Simulation summary

When TlCu2Se2 (I4/mmm) is calculated with DFT-PBE, the calculated bandgap is 0.00 eV. We ran LDA (VWN) on a slab model of the (110) surface of RhMn (about 8 Å thick, with Re for the outermost Mn) and found that its net spin moment is 0.64 μB per atom. When a two-dimensional crystal of Ga2SeS (R3m) (1 layer) is calculated with HSE06@PBE (remark: doubtful), the E_vac − E_CBM is 3.43 eV. When PdPtSi2 (Pmn2_1) is calculated with vdW-DF, the mean density of states in a window of roughly ±0.2 eV centred on EF is 0.260 states/eV per atom. We ran PBE+D3(BJ) on neutral V(Te) (site 1 of 3) in As2Te3 (arsenic telluride) (C2/m) (30-atom cell) and found that its average outward relaxation of the first-neighbor shell around the defect is 0.055 angstrom and its maximum host-atom displacement Δr_max is 0.108 angstrom. When a neutral Zr vacancy in rock-salt ZrC (Fm-3m) (32-atom cell, C-rich) is calculated with DFT (LDA) (remark: doubtful: it includes the strain energy of another functional's geometry), the ΔEf is 7.80 eV. We ran vdW-DF-cx on MgKSb (P4/nmm) (remark: doubtful: it includes the strain energy of another functional's geometry) and found that its ΔEf is -0.66 eV per atom. When Ba(Cs) in α-cesium chloride (Pm-3m) (12.5% Ba) is calculated with DFT-PBE, the lattice parameter a is 4.149 angstrom, the mean dopant–neighbour distance over the 8 closest atoms is 3.466 angstrom and the ΔV/V (per-atom volumes) is -3.721 %. When the (001) surface of AgTcO4 (silver pertechnetate) (I4_1/a) (11.1 Å film) is calculated with WC, the E_vac − E_CBM is 5.69 eV. When Zn(Co) in Co2Fe5 (Fmmm) (12.5% Zn) is calculated with DFT-PBE, the lattice parameter a is 2.850 angstrom, the lattice parameter b is 4.022 angstrom, the lattice parameter c is 28.20 angstrom, the mean dopant–neighbour distance over the 8 closest atoms is 2.488 angstrom and the ΔV/V (per-atom volumes) is 0.415 %. We ran DFT-r2SCAN on Sn(Ga) in Ga3InAs4 (P-43m) (1 in 12) (remark: doubtful) and found that its substitutional energy is 1.47 eV. We ran DFT (LDA) on a sheet of GaTe (R3m) (3 layers) and found that its cleavage energy Ecl is 0.17 J m-2. As measured, TaRb3O8 (I-42m) has a = 7.06, c = 8.07 Å (K3CrO8 type). When TaRb3O8 (I-42m) is calculated with DFT-r2SCAN, the lattice parameter a is 7.103 angstrom and the lattice parameter c is 7.976 angstrom. When Pb substituting for In in Ti2InN (P63/mmc) (1 in 8) is calculated with DFT (LDA), the mean density of states in a window of roughly ±0.4 eV centred on EF is 0.547 states/eV per atom. When MoHf2WSe8 (Pmm2) is calculated with DFT (LDA) (remark: doubtful: it includes the strain energy of another functional's geometry), the ΔEf is -0.81 eV per atom. When La4N3H3 (P2/m) is calculated with DFT-HSE06, the calculated bandgap is 2.02 eV. When the (10-10) surface of GaN (P63mc) is measured, the electron affinity is 4.06 eV ((10-10) face, scanning tunnelling spectroscopy in vacuum). When the (10-10) wurtzite gallium nitride surface (P6_3mc) (11.0 Å film) is calculated with r²SCAN+rVV10, the E_vac − E_CBM is 3.98 eV. When the (110) NiFeMn surface (I4mm) (6.9 Å film) is calculated with DFT-PBE (remark: not the ground state), the mean density of states in a window of roughly ±0.2 eV centred on EF is 1.158 states/eV per atom, the spin polarization around the Fermi energy is -26.36 % and the maximum spin magnetic moment on a single atom is 3.600 Bohr magnetons. When PbS (Fm-3m) is measured, the ionisation energy is 5 eV (photoemission threshold). We ran revTPSS on the (001) surface of galena (lead sulfide) (Fm-3m) (6.0 Å film) and found that its valence band maximum below the vacuum level is 4.51 eV. We ran DFT-r2SCAN on the (100) PtCoGeSi surface (Pmn2_1) (7.0 Å film) and found that its mean nearest-neighbor separation is 2.292 angstrom, its extent of the slab's atomic coordinates along the surface normal is 5.453 angstrom and its minimum interatomic distance is 2.195 angstrom. When neutral As(i) in CuPt-ordered AlGaAs2 (28-atom cell) is calculated with DFT-PBE (remark: doubtful: the moment doesn't fit the electron count, so bands are partly filled on this k-mesh), the total spin moment per cell is 0.895 Bohr magnetons and the maximum spin magnetic moment on a single atom is 0.111 Bohr magnetons. We ran DFT-r2SCAN on NbTi3C4 (Pm-3m) (remark: doubtful) and found that its mixing energy relative to TiC and NbC in the Fm-3m structure is -33.49 meV/atom. When AlInSb2 (P-4m2) is calculated with PET-OMat-S (machine-learned potential), the G_Hill is 22.35 GPa, the E_Hill is 57.14 GPa, the single-crystal elastic constant C11 is 77.47 GPa, the single-crystal elastic constant C12 is 19.13 GPa, the single-crystal elastic constant C13 is 33.09 GPa and the single-crystal elastic constant C33 is 61.20 GPa. When Ti(Ga) (site 1 of 2) in defect chalcopyrite mercury gallium selenide (25% Ti) is calculated with DFT-PBE, the total spin moment per cell is 0.958 Bohr magnetons and the maximum spin magnetic moment on a single atom is 0.602 Bohr magnetons. We ran DFT-r2SCAN on Mn(Ti) (site 1 of 3) in NbTi3CN3 (R3m) (1 in 12) and found that its mean density of states in a window of roughly ±0.4 eV centred on EF is 0.364 states/eV per atom, its spin polarization around the Fermi energy is -0.63 %, its total spin moment per cell is 3.922 Bohr magnetons and its maximum spin magnetic moment on a single atom is 3.631 Bohr magnetons. We ran DFT-PBEsol on B1 scandium antimonide and found that its mean density of states in a window of roughly ±0.2 eV centred on EF is 0.185 states/eV per atom and its average vF is 6.742 10⁵ m/s. When the (100) surface of Cu2GeTe3 (copper germanium telluride) (Imm2) (8.5 Å film) is calculated with DFT-PBEsol (remark: doubtful), the mean density of states in a window of roughly ±0.2 eV centred on EF is 0.283 states/eV per atom. When Si0.5Ge0.5 (alloy, amorphous) is measured, the optical gap is 1.43 eV (film, hydrogenated a-Si,Ge:H, about 50 at.% Ge, magnetron sputtered, Tauc plot). We ran RPBE on zinc-blende SiGe (F-43m) and found that its calculated largest energy gap near the Fermi level is 0.623 eV and its calculated HOMO-LUMO energy gap ΔEHL is 0.623 eV. Experiment gives YCl3 (C2/m) a formation enthalpy of -1000 kJ/mol, or -2.5911 eV/atom (single crystal, 298 K). We ran PET-OMAD-S+D3(BJ) (machine-learned potential) on YCl3 (C2/m) and found that its ΔEf is -2.40 eV per atom. We ran DFT-r2SCAN on the (11-20) NiAs-type nickel bismuthide surface (10.3 Å film) and found that its mean density of states in a window of roughly ±0.4 eV centred on EF is 0.596 states/eV per atom. We ran DFT-PBEsol on Nb(W) in WGeSi (I4mm) (1 in 9) and found that its substitutional energy is -0.86 eV. When Hf2P3I3 (Pm) is calculated with PBE+D3(BJ), the mean layer spacing is 9.019 angstrom.